First-principles data

hybrid DFT (HSE06) gives LuSbO$_{3}$ in R3m an incompressibility of 76 GPa.

MACE-MPA-0 (machine-learned potential) gives Ti3Ni5 in Cmmm (remark: doubtful: it relaxed to a cell whose proportions differ from the given one's by over 8%) an incompressibility of 152 GPa.

DFT-PBEsol predicts that Ti2Mn2Ni2GaAl in P-4m2 has an incompressibility of 191 GPa.

DFT-PBEsol gives Ti$_{2}$MnRh$_{2}$NiGa$_{2}$ in P-4m2 an incompressibility of 209 GPa.

DFT-PBEsol predicts that ordered In$_{0.5}$Al$_{0.5}$P$_{0.5}$As$_{0.5}$ in P3m1 has an incompressibility of 68 GPa.

DFT-PBEsol predicts that YZnSb in P6$_{3}$/mmc has an incompressibility of 68 GPa.

In the lab, SnSe (alpha-SnSe, GeS type, orthorhombic Pnma) shows a bulk modulus of 31.1 GPa (synchrotron powder XRD in DAC). rev-vdW-DF2 gives rock-salt SnSe an incompressibility of 51 GPa.

SevenNet-l3i5 (machine-learned potential) gives MgCdZnSe2S in P1 (P1 order with 56% unlike pairs) an incompressibility of 50 GPa.

BEEF-vdW predicts that ordered In$_{0.25}$Ga$_{0.75}$P$_{0.75}$Sb$_{0.25}$ in P3m1 has an incompressibility of 58 GPa.

PET-OMAD-S (machine-learned potential) predicts that Al$_{2}$ZnSnN$_{4}$ in Pm (same cell size and shape as Sc$_{2}$ZnSnN$_{4}$) has an incompressibility of 84 GPa.

SevenNet-0 (machine-learned potential) gives TlInF6 in R-3 (on the lattice of TlGaF6) an incompressibility of 32 GPa.

DFT (r2SCAN) gives A15 Ta$_{3}$Au an incompressibility of 217 GPa.